rhombohedral lithium indium sulfide (LiInS2) in R-3m, rhombohedral by DFT-PBEsol => cell volume per atom 18 A^3/atom; vs experiment: LiInS2 (Pna21): volume = 22.43 Å³/atom (diffraction)
cubic hafnium tantalum oxide (Hf3TaO) in Pm-3m, cubic, +4.5% [110] uniaxial strain by DFT (LDA) => cell volume per atom 17 A^3/atom
orthorhombic GeSiO4 in Cmmm, orthorhombic, -1% biaxial strain parallel to (001) by rigid-ion Morse (force field) => cell volume per atom 9 A^3/atom
monoclinic aluminum gallium titanium oxide (AlGa3TiO8) in Cm, monoclinic, P = 15 GPa by DFT (r2SCAN) => cell volume per atom 10 A^3/atom
LaCuAl3 in Fmm2 by SG4 => cell volume per atom 19 A^3/atom
alpha-titanium by DFT (r2SCAN) => cell volume per atom 17 A^3/atom; vs experiment: volume = 17.66 Å³/atom (diffraction)
Nb2PtAl3 in Cmmm, +2% biaxial strain in the (001) plane by PET-OMAD-S (machine-learned potential) => cell volume per atom 16 A^3/atom
orthorhombic carborundum (SiC) in Cmmm, orthorhombic, P = 9 GPa by rev-vdW-DF2 => cell volume per atom 13 A^3/atom; vs experiment: SiC (R3m) at ambient pressure: volume = 10.35 Å³/atom (diffraction)